Simulation summary

In experiments on unstrained ZnO (zinc blende, F-43m), the band gap is 3.27 eV. Within HSE06, ZnO (F-43m) (-1.5% biaxial strain in the (111) plane) is found to have a theoretical smallest direct gap of 2.312 eV.
Within r2SCAN, LaRu3Si2 (P6/mmm) (+2% biaxial strain in the (10-10) plane, other dimensions held) is found to have a DOS near EF (about ±0.2 eV) of 0.917 states/eV per atom.
Within PBE0@PBE, InGa3TeSe3 (P3m1, no. 156) (biaxially strained by -2.4% in the (0001) plane) is found to have a theoretical smallest direct gap of 2.180 eV.
Within PBE, ScIrSi3 (I4mm, no. 107) (same cell size and shape as LaIrSi3) is found to have an average distance from each atom to its closest neighbor of 2.516 Å and a mean distance between the scandium site and the 17 closest atoms of 3.287 Å.
scheelite-type sodium perrhenate (biaxially strained by +1.2% in the (001) plane) was studied in MACE-MPA-0 (machine-learned potential), where its cell volume per atom equals 15.6 Å^3/atom.
Within HSE06@PBE, Ca3MgF8 (Cmmm, no. 65) (biaxially strained by -1% in the (010) plane) is found to have a theoretical energy gap of 8.69 eV.
CoNi3Si4 (Pm, no. 6) (uniaxial strain ε = +2% along [010]) was studied in GFN1-xTB (tight binding) (remark: doubtful: it relaxed to a cell whose proportions differ from the given one's by over 8%), where its cell volume per atom equals 13.4 Å^3/atom.
GaAl5As6 (Cm, no. 8) (+2% [100] uniaxial strain, lateral dimensions fixed) was studied in PBE, where its energy relative to the unstrained structure equals 3.507 meV/atom and its uniaxial stress (tension positive) equals 2.377 GPa.
Cu2Sc2S3Se (C2, no. 5) (at p = 0.5 GPa) was studied in PBEsol (remark: doubtful), where its hole effective mass (harmonic mean over directions) equals 1.522 m0.
As measured, MoP (P-6m2) has a density of 7.2 g/cm³ (X-ray). Within PBE, MoP (molybdenum phosphide) (P63/mmc, no. 194) is found to have a ρ_calc of 7.242 g cm⁻³, an average distance from each atom to its closest neighbor of 2.458 Å, a cell parameter a of 3.239 Å, a unit cell dimension c of 12.82 Å and a mean distance between the phosphorus site and the 6 closest atoms of 2.462 Å.
Within AM05, PbCd2SSe2 (P-3m1, no. 164) (biaxially strained by +3.6% in the (0001) plane) (remark: without LO-TO splitting) is found to have a highest-frequency Γ mode without LO–TO splitting of 192 cm-1.
Within RPBE, B2 NiMn (Pm-3m, no. 221) is found to have a formation energy from the elements of -0.12 eV atom⁻¹.
Within LDA, KLi2BN2 (I4/mmm) (+1.5% biaxial strain in the (110) plane, other dimensions held) (remark: without LO-TO splitting) is found to have a highest-frequency Γ mode without LO–TO splitting of 1697 cm-1.
Within rigid-ion Morse (force field), ordered Ge0.75Si0.25O2 (Cmmm, no. 65) is found to have a cell volume per atom of 9.1 Å^3/atom.
Measurements on CdS (F-43m) find a highest zone-centre phonon of 246 cm⁻¹ (film, 4.1 nm, 100 K, in situ resonant Raman). Within PBE, wurtzite cadmium sulfide (biaxially strained by +1.5% in the (0001) plane, cell otherwise fixed) (remark: without LO-TO splitting) is found to have a highest-frequency Γ mode without LO–TO splitting of 270 cm-1.
RuIrO4 (Cmmm) (-2.4% biaxial strain in the (010) plane) was studied in LDA, where its cell volume per atom equals 9.8 Å^3/atom.
In experiments on unstrained CdTe (F-43m), the band gap is 1.5 eV (bulk). Within PBE+D3(BJ), cinnabar-type cadmium telluride (P3121, no. 152) (biaxially strained by +1.5% in the (0001) plane, cell otherwise fixed) is found to have a theoretical smallest direct gap of 0.287 eV.
Within PBE+D4, InGaAl2N4 (Cm, no. 8) (uniaxial strain ε = +3% along [001]) is found to have a cell volume per atom of 12.1 Å^3/atom.
Within PET-OMat-S (machine-learned potential), GaNiO3 (R-3, no. 148) (remark: not the ground state) is found to have a wavenumber of the lowest-lying optical phonon at the Brillouin zone centre (negative if imaginary) of 157.1 cm-1.
Within PBEsol, AgCuAu2Sn2 (Cmcm, no. 63) (biaxially strained by +1.2% in the (001) plane) is found to have a cell volume per atom of 19.0 Å^3/atom.
Within r2SCAN, LuIn2GaO6 (R3, no. 146) is found to have a cell volume per atom of 12.1 Å^3/atom.
Within GFN1-xTB (tight binding), NbWMo2S8 (Pmm2) (-1% uniaxial strain along [010]) is found to have a cell volume per atom of 17.0 Å^3/atom.
Within vdW-DF-cx, GaS (gallium(II) sulfide) (F-43m, no. 216) is found to have a DOS near EF (about ±0.2 eV) of 0.725 states/eV per atom, a mean Fermi speed of 3.923 10⁵ m/s and a relative total energy (R-3m phase taken as zero) of 450.1 meV/atom.
Within PBEsol, PtCoSe2 (R-3m, no. 166) is found to have a cell volume per atom of 17.3 Å^3/atom.
MgPd (Pm-3m, no. 221) (same cell size and shape as MgAg) was studied in SevenNet-0 (machine-learned potential) (remark: without LO-TO splitting), where its highest-frequency Γ mode without LO–TO splitting equals 137 cm-1.
A two-dimensional (2D) nanosheet of GeSb2Te4 (GST124) was studied in WC, where its electron affinity (EA) equals 4.19 eV.
Within LDA, face-centered cubic zinc (remark: doubtful) is found to have a total density of states (TDOS) at EF of 0.312 states/eV per atom and a mean Fermi speed of 13.12 10⁵ m/s.
LiBi (P4/mmm) was studied in PET-OMAD-S (machine-learned potential), where its cell volume per atom equals 23.1 Å^3/atom.
CaLa2HfO6 (P21/c, no. 14) was studied in PBEsol, where its theoretical energy gap equals 4.44 eV.
Measurements on PtAs2 (Pa-3) find a band gap of 0.8 eV (thermal gap). sperrylite (platinum diarsenide) was studied in PBEsol, where its theoretical energy gap equals 0.19 eV.
Within PBEsol, CrPt2CoO4 (P-1) (+1.6% biaxial strain in the (010) plane) is found to have a cell volume per atom of 10.6 Å^3/atom.
Within rev-vdW-DF2, W2Mo2S3Te5 (Pm) (-2.4% biaxial strain in the (001) plane) is found to have a cell volume per atom of 21.7 Å^3/atom.